Calculated properties

rutile-type RuO₂ | PET-OMATPES (a learned potential that was trained on r2SCAN), at its own relaxed structure and not DFT's | formation energy -1.17 eV per atom; vs experiment: formation enthalpy -313.5 kJ/mol (298.15 K, solid-electrolyte emf with measured heat capacities)
Sm₂Mn₃Sb₄S₁₂ (C2/m, no. 12) | MS2 | formation energy -0.90 eV per atom
AlVTe₂O₈ (P2₁/c, no. 14) | r2SCAN, corrected for spin-orbit coupling | formation energy -1.96 eV per atom
defect chalcopyrite ZnGa₂Se₄ (I4̄, no. 82) | rev-vdW-DF2 | formation energy -0.62 eV per atom
InGaO₃ II | BLYP | formation energy -1.69 eV per atom
Heusler Co₂TiSi | PBE | formation energy -0.67 eV per atom; vs experiment: formation enthalpy -245.6 kJ/mol (powder, 298 K, high-temperature direct synthesis calorimetry)
Cs₂CO₃ (P2₁/c, no. 14) | rev-vdW-DF2 | formation energy -1.86 eV per atom; vs experiment: formation enthalpy -1139.7 kJ/mol, or -1.9687 eV/atom (298 K)
spinel Tm₂CdS₄ | vdW-DF2 | formation energy -1.84 eV per atom
Sr₂CuO₂Br₂ (I4/mmm, no. 139) | r2SCANh | formation energy -2.22 eV per atom
Cd₁₂Ge₁₇B₈O₅₈ (P4̄, no. 81) | r2SCAN+rVV10 | formation energy -1.94 eV per atom
tetragonal CeC2 (I4/mmm) | PBE | formation energy -0.16 eV per atom; vs experiment: formation enthalpy -76.21 kJ/mol (298 K, direct synthesis calorimetry)
K₃SmGa₃B₁₂S₁₂I (P6₃22, no. 182) | r2SCAN0 | formation energy -0.99 eV per atom
CrB-type NbB (Cmcm, no. 63) | HSE06+D3 | formation energy -0.99 eV per atom
beta-NaFeO2-type LiGaS₂ | r2SCAN+rVV10 | formation energy -1.19 eV per atom
Heusler Ni₂VSn | LDA | formation energy -0.15 eV per atom
pyrite-type NiSe2 (Pa-3) | PBE | formation energy -0.23 eV per atom; vs experiment: formation enthalpy -109 kJ/mol, or -0.376 eV per atom (give or take 0.044, at 298 K)